{"compound": "magnesium cadmium oxide (Mg2Cd3O5)", "space_group": "#44", "method": "HSE06", "formation energy per atom [eV atom⁻¹]": -1.7}
{"compound": "LaPtSbO6", "space_group": "#149", "system": "(0001) in-plane biaxial strain of -1.6%", "method": "r²SCAN+D3(BJ)-ATM", "relative permittivity εr (electronic contribution, averaged over directions)": 4.470, "n∞ (orientational average)": 2.114, "linear birefringence (e-ray index minus o-ray index)": -0.172}
{"compound": "Ga2PAs", "space_group": "#31", "method": "PBEsol", "formation energy per atom [eV atom⁻¹]": -0.4}
{"compound": "NbAgCo2Ni2", "space_group": "Imm2", "method": "PBEsol+DMFT", "max. long-lived d moment (PM state) [μ_B]": 0.406, "highest instantaneous on-site magnetic moment of the d electrons [μ_B]": 1.763, "quasiparticle mass renormalization": 1.632}
{"compound": "rubidium cadmium mercury antimonide (Rb2CdHgSb2)", "space_group": "#187", "method": "HSE06", "calculated band gap Eg [eV]": 0.0}
{"compound": "WMo2", "space_group": "P4/nmm", "system": "on the lattice of TaMo2", "method": "LDA", "electronic DOS in a window of about ±0.2 eV centered on the Fermi energy [states/eV per atom]": 0.597}
{"compound": "AuBiS2", "space_group": "R-3m", "system": "+1.5% biaxial strain in the (0001) plane, other dimensions held", "method": "GW (G0W0 from HSE06)", "calculated smallest direct gap [eV]": 2.233}
{"compound": "zirconium titanium silicide (Zr2TiSi6)", "space_group": "#21", "method": "HSE06", "electronic DOS in a window of about ±0.2 eV centered on the Fermi energy [states/eV per atom]": 0.333}
{"compound": "hafnium zirconium nitride (HfZrN)", "space_group": "#65", "method": "PET-OMAD-S (machine-learned potential)", "formation energy per atom [eV atom⁻¹]": -1.4}
{"compound": "Ca4Cl5F3", "space_group": "#6", "method": "r2SCAN", "remark": "doubtful", "direction-averaged hole mass mh (harmonic mean) [m_0]": 4.225}
{"compound": "CaAgPO4", "space_group": "#82", "method": "MACE-MPA-0 (machine-learned potential)", "remark": "without LO-TO splitting", "ω_max(Γ) [cm^-1]": 942}
{"compound": "Na3LiCl2I2", "space_group": "#5", "method": "PBEsol", "remark": "doubtful", "direction-averaged hole mass mh (harmonic mean) [m_0]": 5.049}
{"compound": "Ba3Ti2S6", "space_group": "I4/mmm", "method": "PBEsol+SOC", "electronic DOS in a window of about ±0.4 eV centered on the Fermi energy [states/eV per atom]": 0.619, "max. atomic spin moment ms [μ_B]": 0.116, "largest absolute orbital contribution to an atom's magnetic moment [μ_B]": 0.005}
{"compound": "ZrNi6Al", "space_group": "P4/mmm", "system": "+3% biaxial strain in the (110) plane, other dimensions held", "method": "MACE-MPA-0 (machine-learned potential)", "strain energy [meV atom⁻¹]": 26.08, "avg. in-plane stress (+ = tension) [GPa]": 10.60}
{"compound": "Y-Ag compound YAg", "space_group": "#63", "experiment": "YAg (Pm-3m): formation enthalpy = -53.6 kJ/mol", "method": "PBEsol", "formation energy per atom [eV atom⁻¹]": -0.3}
{"compound": "Rh-Ag-In compound Rh2AgIn", "space_group": "#123", "method": "HSE06", "bulk elastic modulus [GPa]": 155}
{"compound": "tetragonal SrMoO4", "method": "HSE06", "calculated band gap Eg [eV]": 5.3}
{"compound": "Cs-Ba-Sr-Bi compound Cs4BaSr3Bi4", "space_group": "#121", "method": "r²SCANh", "calculated band gap Eg [eV]": 1.5}
{"compound": "molybdenum vanadium nitride (MoV2N)", "space_group": "#12", "method": "PBEsol", "remark": "without LO-TO splitting", "ω_max(Γ) [cm^-1]": 734}
{"compound": "yttrium copper telluride (Y2Cu2Te)", "space_group": "#187", "method": "LDA", "electronic DOS in a window of about ±0.2 eV centered on the Fermi energy [states/eV per atom]": 0.620}
{"compound": "Sr-Zn compound SrZn2", "space_group": "#141", "method": "vdW-DF-C09", "electronic DOS in a window of about ±0.2 eV centered on the Fermi energy [states/eV per atom]": 0.704}
{"compound": "Zn6Se5O", "space_group": "Pm", "method": "HSE06", "calculated smallest direct gap [eV]": 1.172, "direction-averaged hole mass mh (harmonic mean) [m_0]": 0.348}
{"compound": "Fe3PdB2", "space_group": "Fmm2", "method": "r2SCAN", "electronic DOS in a window of about ±0.2 eV centered on the Fermi energy [states/eV per atom]": 0.380, "spin polarization around the Fermi energy [%]": -48.30, "max. atomic spin moment ms [μ_B]": 2.754}
{"compound": "FeB-type HfSi", "method": "LDA", "electronic DOS in a window of about ±0.4 eV centered on the Fermi energy [states/eV per atom]": 0.282}
{"compound": "AuGePSe", "space_group": "R3m", "method": "WC", "remark": "doubtful: it includes the strain energy of another functional's geometry", "formation energy per atom [eV atom⁻¹]": 0.0}
{"compound": "Ag2GeSe2Te", "space_group": "Cmc21", "method": "PBEsol", "formation energy per atom [eV atom⁻¹]": -0.1}
{"compound": "Mg-La-Sc-Cd compound MgLaScCd", "space_group": "#216", "method": "PBEsol", "remark": "without LO-TO splitting", "ω_max(Γ) [cm^-1]": 213}
{"compound": "tantalum phosphide (TaP)", "space_group": "#109", "system": "(001) in-plane biaxial strain of -0.8%", "experiment": "unstrained TaP (I41md): band gap = 0 eV (metallic, no gap)", "method": "LDA", "calculated band gap Eg [eV]": 0.0}
{"compound": "In6Te3Se2S", "space_group": "#1", "method": "HSE06+D3(BJ)", "remark": "doubtful: it relaxed to a cell whose proportions differ from the given one's by over 8%", "calculated band gap Eg [eV]": 1.3}
{"compound": "zirconium nickel silicide (Zr2NiSi2)", "space_group": "#71", "method": "PBEsol+DMFT", "calculated band gap Eg [eV]": 0.0}
{"compound": "Ti-Ru-Al-Sn compound Ti3RuAl3Sn2", "space_group": "#189", "method": "HISS", "calculated band gap Eg [eV]": 0.0}
{"compound": "lutetium tungsten oxide (LuWO4)", "space_group": "#13", "method": "r²SCAN+D3(BJ)", "volume per atom [Å³/atom]": 12}